Simulation summary

r²SCAN predicts that Cu3Co4MnO12 [Im-3] has a formation enthalpy of -1.07 eV atom⁻¹. r²SCAN predicts that hexagonal AsBeNa [P-6m2, hexagonal] has a bulk modulus B<sub>0</sub> of 48 GPa. PBEsol+DMFT at 600 K predicts that tetragonal BaCo<sub>4</sub>O<sub>7</sub>Sn [I-4, tetragonal] (double counting: following, kelvin: 600) has a magnetic-ion share of the DMFT DOS at the gap edge where that share is smaller (0 if gapless or if a wide band sets the gap) of 0.0 %. r2SCAN+U predicts that CaMnTi2O6 [P42mc] has a formation enthalpy of -3.13 eV atom⁻¹. r²SCAN gives Y3MnN [Pm-3m] a formation enthalpy of -0.74 eV atom⁻¹. HSE06 gives tetragonal AlCaOP [P4/nmm, tetragonal] a theoretical E<sub>gap</sub> of 0.00 eV. r²SCAN gives LuRh5Zn4 [Cmmm] a formation enthalpy of -0.55 eV atom⁻¹. r²SCAN predicts that rhombohedral LiPF<sub>6</sub> (lithium hexafluorophosphate) [R-3, rhombohedral] has a volume per atom of 10.7 Å³ per atom. PBE predicts that CsBaInTe3 [Cmcm] has a formation enthalpy of -1.08 eV atom⁻¹. r2SCAN+U gives monoclinic MnO<sub>4</sub>V [Cc, monoclinic] a formation enthalpy of -2.17 eV atom⁻¹. HSE06 gives antifluorite dilithium sulfide a theoretical E<sub>gap</sub> of 4.33 eV. PBE gives cubic FeNbO<sub>4</sub> (ferric niobate) [F-43m, cubic] a largest local moment of 3.52 μB, a net magnetization of 0.00 T and an energy change from FM to the most stable non-FM ordering of -49.6 meV per magnetic atom. PBE predicts that rhombohedral Ag<sub>4</sub>GeTe<sub>3</sub> [R-3m, rhombohedral] has a magnetic moment of 0.00 μ_B/atom. a Pourbaix diagram (r2SCAN, with tabulated energies of ions and oxides) predicts that cubic Cu<sub>2</sub>O<sub>4</sub>Zn [Fd-3m, cubic] (pH: 7) has a Gibbs free energy relative to the stable Pourbaix phases at 1.23 V and pH 7 of 0.02 eV atom⁻¹, a proportion of atoms other than O and H forming aqueous or gaseous species at 1.23 V and pH 7 of 33 % and a V(O-containing solid products)/V(parent) at pH 7, E = 1.23 V of 0.6. r2SCAN+rVV10 gives monoclinic Br<sub>6</sub>LiTl<sub>2</sub>V [C2/m, monoclinic] a density of 5.59 g/cm³, a formation energy with respect to competing phases of 2 meV per atom and a cohesive energy per atom of 3.22 eV atom⁻¹. r²SCAN predicts that orthorhombic VOF (vanadium(III) oxyfluoride) [Pmn2<sub>1</sub>, orthorhombic] has a largest local moment of 1.52 μB, a net magnetization of 0.72 T, an abs((N_↑ − N_↓)/(N_↑ + N_↓)) at E<sub>F</sub> of 100 % and an energy change from FM to the most stable non-FM ordering of 4 meV per magnetic atom.